Benchmark for Lu4(Te4O10)(SO4)4 (P-1)

Volume
- expt.: 14.28 Å³/atom (100 K, diffraction)
- calculated, DFT-r2SCAN: 14.55 Å³/atom